Calculated properties

tetragonal GaAlAg2Se4 (space group No. 82), -1.6% isotropic strain within the (001) plane by GGA-PBEsol → m_e* 0.08 m₀
tetragonal Au4Si (space group No. 87) by BEEF-vdW → volume per atom 18.2 Å³/atom
cubic NbS (space group No. 225) by HSE → calculated bandgap energy 0.00 eV
trigonal MoTa2S2Se4 (space group No. 156) by LDA → DOS near E_F (about ±0.2 eV) 0.553 states/eV per atom
tetragonal ZnTl2F4 (space group No. 139) by LDA (remark: doubtful: it includes the strain energy of another functional's geometry) → E_f -2.28 eV per atom
AsS (space group C2/c), at 3 GPa by CHGNet 0.3.0+D3(BJ) (machine-learned potential) (remark: doubtful: it relaxed to a cell whose proportions differ from the given one's by over 8%) → volume per atom 19.7 Å³/atom [experiment: AsS (C2/c) at ambient pressure: volume = 25.36 Å³/atom (diffraction)]
monoclinic CoRh2 (space group No. 12) by PET-OMat-S (machine-learned potential) → E_f 0.04 eV per atom
rhombohedral Y2Se3 (space group No. 148) by B3LYP → calculated minimum direct band gap 3.499 eV
Ti2ZrCo3 (space group P4/mmm) by GGA-PBEsol → bulk modulus B_0 184 GPa
cubic SrS (space group No. 221), under 4.5 GPa pressure by HSE → a 3.561 angstrom, density ρ 4.401 g cm⁻³, average nearest-neighbor distance 3.084 angstrom, shortest Sr–neighbor distance in the first coordination shell 3.084 angstrom, distance from Sr to its farthest first-shell neighbor 3.084 angstrom, volume change -6.754 % [experiment: SrS (Fm-3m) at ambient pressure: density = 3.67 g/cm³ (x-ray)]
trigonal Bi2ZrTi3P2 (space group No. 156) by GGA-PBEsol → bulk modulus B_0 115 GPa
trigonal Co2BaF6 (space group No. 162) by r²SCAN → reflectance at 589 nm 3.442 %, real refractive index (589 nm) 1.447, k (589 nm) 0.081, real refractive index (193 nm) 1.683, k (193 nm) 0.125
tetragonal AlTlRb2Cl6 (space group No. 123) by PET-OMat-S (machine-learned potential) → E_f -1.58 eV per atom
hexagonal AuNiSr2 (space group No. 194) by MACE-MPA-0 (machine-learned potential) (remark: without LO-TO splitting) → highest-frequency Γ mode without LO–TO splitting 164 cm^-1
tetragonal ordered Hf0.5Ti2.5Sn2 (space group No. 83) by revTPSS → calculated bandgap energy 0.00 eV
MnCo3 (space group P63/mmc) by HSE → DOS near E_F (about ±0.2 eV) 0.187 states/eV per atom, spin polarisation in the vicinity of the Fermi level 35.55 %, max. atomic spin moment m_s 4.051 μ_B [experiment: Co0.75Mn0.25 (alloy, Fm-3m): ordered moment = 0.6 μB (for Co, average moment)]